Simulation summary

DFT-r2SCAN predicts that Pr2O2S [P-3m1] has a ΔHf of -3.33 eV atom⁻¹. Experiment gives it a formation enthalpy of -1743 kJ/mol (powder, average of compiled experimental values).

r²SCAN+rVV10 predicts that a (100)-oriented rocksalt europium monoxide surface has an E_vac − EF of 2.50 eV. Measurements on EuO (Fm-3m) find a work function of 2 eV.

r²SCAN+rVV10 predicts that a (11̄1)-oriented triclinic Pb₂Se₅ surface [No. 1] (remark: may be polar) has a surface energy γ of 0.42 J/m².

DFT-HSE06 gives rhombohedral strontium phosphide [No. 148] a calculated minimum direct band gap of 1.84 eV, a calculated band-gap energy (incl. SOC) of 1.67 eV, a theoretical density of 3.01 g/cm³ and an energy above the convex hull of competing phases of 17 meV/atom. Measurements on Sr3P2 (phase not stated) find a density of 2.68 g/cm³.

DFT-HSE06 predicts that monoclinic SrPbCdO₄ [No. 10] has a cell volume per atom of 14.4 Å3/atom.

DFT-r2SCAN gives Asᵢ in tetragonal MgIn₂GeN₄ [No. 121] a relaxation volume of one As interstitial of 24.2 Å³ and a change in the cell's net magnetic moment due to a single arsenic interstitial of 0.00 μ_B.

DFT-r2SCAN gives cubic barium zirconate a hole self-trapping energy of 0.35 eV, a hole polaron level above the VBM of 1.34 eV and a depth of the self-trapped hole level on O of 1.34 eV.

DFT-PBEsol predicts that a (110)-oriented cubic Li₂IrAl surface [No. 216] has a surface energy γ of 1.37 J/m².

r²SCAN+rVV10 gives orthorhombic La₂Te₅ [No. 63] a cell volume per atom of 32.1 Å3/atom.

DFT-r2SCAN gives tetragonal Ag₃CuS₂ [No. 88] a hydrogenic donor binding energy of 32.3 meV, an effective Bohr radius of a hydrogenic donor of 14.0 Å and an ε_static (point-charge screening) of 16.3.

DFT-r2SCAN gives tetragonal TaFePt₆ [No. 123] a theoretical density of 19.21 g/cm³, an energy above the convex hull of competing phases of 62 meV/atom, an atomization energy per atom of 6.30 eV atom⁻¹ and an electronic density of states at the Fermi level N(EF) of 0.44 per eV per atom.

DFT-r2SCAN gives trigonal ordered Cd₀.₂Zn₀.₈Te [No. 156] an electronic dielectric permittivity εel (r2SCAN meta-GGA) of 7.63.

DFT-r2SCAN predicts that a (0001)-oriented CaCu5-type YFe₅ surface [No. 191] has a surface energy γ of 2.09 J/m².

DFT-r2SCAN gives Clᵢ in cubic nickel diphosphide (remark: with one P atom pushed out of its site, with the framework broken) a Cl binding energy (one added atom) of -3.70 eV.

r²SCAN+rVV10 predicts that MnRh3 [Pm-3m] has a shear modulus of 120 GPa and a Young's modulus of 307 GPa.

r²SCAN, against HSE06's band edges gives Hᵢ in monoclinic Rb₃TcN₃ [No. 14] a donor level below the CBM of 1.07 eV, an acceptor ionisation energy (EA − EV) of 1.19 eV and an ionisation energy of the defect's deepest level with respect to the closer band edge of 1.07 eV.

DFT-r2SCAN predicts that trigonal Ba₄Nb₂O₉ [No. 150] has a theoretical density of 5.64 g/cm³, an energy above the convex hull of competing phases of -29 meV/atom and an atomization energy per atom of 6.26 eV atom⁻¹.

DFT-PBEsol predicts that hexagonal InZr₃N₂ [No. 194] has a shear modulus of 98 GPa and a Young's modulus of 246 GPa.

DFT-r2SCAN gives a (101̄7)-oriented rhombohedral ordered LiBr₀.₂Cl₀.₈ surface [No. 166] a surface energy γ of 0.21 J/m².

r²SCANh gives triclinic Ti₆Nb₁₇MoO₃₆ [No. 1] a ΔHf of -2.79 eV atom⁻¹.

DFT-r2SCAN predicts that Ti3W2Re3 [Immm] has a shear modulus of 121 GPa and a Young's modulus of 312 GPa.

DFT-r2SCAN gives a (103)-oriented orthorhombic TiV₂C₂ surface [No. 71] an E_vac − EF of 4.16 eV.

DFT-r2SCAN predicts that Zr9C2N4 [P-3c1] has a surface energy of the most stable facet and termination of 2.00 J/m² and a Φ (lowest-energy face, lowest-energy termination) of 3.07 eV.

r²SCAN+rVV10 gives monoclinic Ba₂Bi₂O₅ [No. 14] a splitting between the lowest and next conduction bands at the conduction band minimum of 1.17 eV, a smallest separation ΔE_min to the next band for near-edge hole states of 0.10 eV, a minimum eigenvalue of the hole effective-mass tensor of 1.18 m0, a hole effective mass in the heaviest direction of 2.28 m0, an energy separation between the VBM and the opposite-spin valence band edge of 0.00 eV and an energy separation to the next band at the valence band maximum of 0.23 eV.

DFT-r2SCAN predicts that a (101̄0)-oriented hexagonal BaYPd₈B₂ surface [No. 191] has a surface energy γ of 1.41 J/m².

DFT-r2SCAN gives rhombohedral Bi₁₆Sc₁₅ZrS₄₈ [No. 146] a ΔHf of -1.26 eV atom⁻¹.

DFT-PBEsol gives modderite (cobalt arsenide) an area-weighted mean surface energy from the Wulff construction of 1.20 J/m², a surface area fraction of the dominant form on the equilibrium crystal shape of 35 %, a Wulff shape flatness of 1.1, a particle elongation (Gibbs–Wulff construction) of 1, a particle sphericity from the Wulff construction of 0.93 and a 5 nm particle formation energy of -0.241 eV atom⁻¹.

DFT-r2SCAN gives the (101) surface of UNi8 [I4/mmm] (no spin) an E_vac − EF of 4.45 eV.

r²SCAN+rVV10 predicts that Nd2SiS [Cmcm] has a theoretical density of 6.05 g/cm³, an energy above the convex hull of competing phases of 41 meV/atom and an electronic density of states at the Fermi level N(EF) of 0.47 per eV per atom.

DFT-r2SCAN predicts that a (111)-oriented monoclinic HfSnO₄ surface [No. 13] (against: InP) (remark: about 0.3 eV less on a face of like energy) has a semilocal ionization energy of 7.78 eV and an electron affinity at the semilocal level of 3.67 eV.

r²SCAN+D4 predicts that a (112̄0)-oriented rhombohedral germanium selenide surface has a surface energy γ of 0.41 J/m².

r²SCAN+rVV10 gives monoclinic SbAs₃Se₆ [No. 4] a net magnetization of 0.00 Bohr magnetons per atom.